Computed values

When an O_N center (site 2 of 4) in yttrium scandium nitride YSc₂N₃ (Pmmm) (on 1 of 12 sublattice sites) is calculated with GGA-PBEsol, the a is 3.253 Å, the b lattice parameter is 4.597 Å, the lattice parameter c is 9.790 Å, the average nearest-neighbor distance at the 6-coordinate dopant site is 2.357 Å and the volumetric strain based on volume per atom is -0.338 %. When a neutral V_Te center (site 1 of 4) in SnGe₄STe₄ (Cm) (30-site supercell, all Δμ = 0 relative to the elemental phases) is calculated with GGA-PBE, the formation enthalpy is 1.91 eV. When the calcium magnesium fluoride CaMgF₄ (P4/mmm) is calculated with GGA-PBE, the calculated density is 3.182 g/cm³, the avg. NN distance rNN is 2.250 Å, the average distance from Ca to its 8 nearest neighbors is 2.334 Å and the average distance from Mg to its 8 nearest neighbors is 2.234 Å. When GaCaSr₃LiAs₄ (Cm) is calculated with HSE06@PBE, the calculated band gap Eg is 0.68 eV. We ran vdW-DF-cx on a (100) slab of rutile CrO₂ (6.7 Å thick film) and found that its mean density of states in a window of roughly ±0.2 eV centred on EF is 0.423 states/eV per atom, its spin polarization around the Fermi energy is 99.90 % and its maximum site-projected spin moment is 2.314 μB. We ran PET-OMat-S (machine-learned potential) on Pd substituting for Co in CoSi2 (R-3m) (under -1% of biaxial strain in the (111) plane, 1 in 8) and found that its substitution energy E_sub is 0.67 eV. When the tantalum oxide Ta₂O₅ (Cmmm) is calculated with HSE06@PBE, the calculated direct gap Eg,dir is 4.502 eV. Experiment gives Ta2O5 (Amm2) a band gap of 4.0 eV (powder, diffuse reflectance). When a (100) slab of cadmium mercury telluride Cd₄HgTe₅ (I4̄) (15.4 Å thick film) is calculated with RPBE, the E_vac − E_CBM is 4.03 eV. We ran PET-OMat-S (machine-learned potential) on the hafnium niobium carbide Hf₅Nb₃C₈ (P4/mmm) and found that its formation energy is -0.83 eV/atom. When the (001) surface of orthorhombic BaI2 (Pnma) (21.7 Å film) is calculated with rSCAN, the E_vac − E_VBM is 6.12 eV. We ran r²SCAN on CdSn₂SeTe₂ (P3m1) and found that its mean density of states in a window of roughly ±0.4 eV centred on EF is 0.118 states/eV per atom. When a 2D form of rhombohedral Sb₂Se₃ (2-layer-thick film) is calculated with PET-MAD-S 1.6 (machine-learned potential) (remark: doubtful: it includes the strain energy of another functional's geometry), the cleavage energy Ecl is 0.03 J/m^2.